Calculated properties

## rock-salt calcium oxide (space group Fm-3m, No. 225)
DFT-r2SCAN results
volume: 14 Å³ per atom
lab value: volume 13.97 Å³/atom (293 K, diffraction)

## tetragonal ordered Zr0.5Ti0.5N (space group P4/mmm, No. 123), under 1.5 GPa
DFT-PBE results
volume: 11 Å³ per atom

## trigonal ZnCd2Se3 (space group P3m1, No. 156), (11-20) in-plane biaxial strain of +0.75%
DFT-PBEsol results
hole mass (harmonic mean over directions): 0.176 m_e
energy relative to the unstrained cell: 0.627 meV/atom
mean in-plane stress, positive in tension: 0.626 GPa

## LiS2O2Cl (space group Imm2)
PBEsol+D3 results
electron effective mass: 1.59 electron masses

## tetragonal InAuAs2 (space group P4/mmm, No. 123)
DFT-PBEsol results
calculated band gap: 0.0 eV

## delta′-niobium nitride
PET-MAD-S 1.6 (machine-learned potential) results
formation energy: -1.3 eV per atom
lab value: NbN (phase not stated): formation enthalpy -59 kcal/mol (298 K)

## jadeite (AlNaSi2O6) (space group C2/c, No. 15)
DFT-PBEsol results
formation energy: -2.8 eV per atom
lab value: formation enthalpy -3030.9 kJ/mol (jadeite, 298 K)

## tetragonal aluminum tantalate (AlTaO4) (space group I4_1md, No. 109)
DFT-PBE results
formation energy: -2.9 eV per atom

## monoclinic ordered Mg0.25Zn0.75S (space group Pm, No. 6), -1.2% [010] uniaxial strain
DFT-PBEsol results
lattice constant a: 6.292 Å
lattice constant b: 3.787 Å
lattice constant c: 6.694 Å
density: 3.630 g/cm³
mean distance to the nearest neighbour: 2.328 Å
shortest distance from S to its first shell of neighbours: 2.300 Å

## tetragonal HfWCN (space group P4/mmm, No. 123), at the lattice parameters of TiHfCN
DFT-PBEsol results
bulk modulus: 328 GPa

## hexagonal cupric oxide (CuO) (space group P6_3mc, No. 186)
DFT-PBEsol results
elastic constant C13: 143.8 GPa
elastic constant C33: 278.7 GPa
elastic constant C44: 18.23 GPa
Poisson's ratio (Hill average): 0.437
longitudinal speed of sound in a polycrystal: 5.431 km/s
transverse speed of sound in a polycrystal: 1.814 km/s
lab value: CuO (C2/c): Poisson's ratio 0.31 (polycrystal, measured elastic data extrapolated to full density)

## monoclinic Sn4AsF4Cl (space group Cm, No. 8)
HSE06@PBE results
calculated band gap: 1.0 eV

## 21R-silicon carbide, -0.75% [1-100] uniaxial strain
GFN1-xTB (tight binding) results
remark: doubtful
electron effective mass: 0.57 electron masses
lab value: unstrained SiC (alpha, wurtzite, P63mc): electron mass 0.6 m_e (300 K)

## orthorhombic Ti2WHfO8 (space group Imm2, No. 44)
DFT-PBEsol results
remark: doubtful: the average over energy may be far from the value at the Fermi level itself, and can even change the other way
density of states within about 0.4 eV of the Fermi level: 0.479 states/eV per atom
spin polarisation near the Fermi level: 26.83 %

## monoclinic Sb2Cr4O11 (space group C2/m, No. 12)
DFT-r2SCAN results
magnetic moment: 0.5 μB per atom

## Ti2TaPd3Si3 (space group Amm2)
DFT-PBEsol results
volume: 15 Å³ per atom

## InAgO (space group P-42m)
MACE-MPA-0 (machine-learned potential) results
remark: doubtful: it relaxed to a cell whose proportions differ from the given one's by over 8%
formation energy: -0.4 eV per atom

## Ga4Al4NP7 (space group Cm)
rev-vdW-DF2 results
remark: doubtful: the gap is so narrow that the bands may be inverted
hole mass (harmonic mean over directions): 0.245 m_e

## hexagonal SrKCO3F (space group P-6m2, No. 187)
DFT-PBE results
remark: doubtful
hole mass (harmonic mean over directions): 1.958 m_e

## orthorhombic AlGa2In2N5 (space group C222_1, No. 20), uniaxial [010] strain of +1%, laterally clamped
CHGNet 0.3.0+D3(BJ) (machine-learned potential) results
energy relative to the unstrained cell: 0.901 meV/atom
uniaxial stress, positive in tension: 2.289 GPa

## trigonal cesium aluminum molybdate (CsAlMo2O8) (space group P-3m1, No. 164)
HSE06@PBE results
calculated band gap: 5.7 eV

## rhombohedral gallium phosphide (GaP) (space group R-3m, No. 166), (10-10) in-plane biaxial strain of -1.6%
HSE06@PBE results
calculated smallest direct gap: 1.727 eV
lab value: unstrained GaP (F-43m): smallest direct gap 2.74 eV (approximate)

## monoclinic SiGeAs2O (space group P2_1, No. 4)
SevenNet-l3i5 (machine-learned potential) results
remark: doubtful: it relaxed to a cell whose proportions differ from the given one's by over 8%
shear modulus (Hill average): 11.11 GPa
Young's modulus (Hill average): 27.94 GPa
Poisson's ratio (Hill average): 0.258
longitudinal speed of sound in a polycrystal: 2.849 km/s
transverse speed of sound in a polycrystal: 1.628 km/s
elastic Debye temperature: 194.8 K

## orthorhombic ordered Hf0.5Zr0.5O2 (space group Pban, No. 50)
DFT-PBEsol results
lattice constant a: 5.050 Å
lattice constant b: 5.153 Å
lattice constant c: 5.047 Å
density: 8.438 g/cm³
mean distance to the nearest neighbour: 2.056 Å
shortest distance from Zr to another atom: 2.086 Å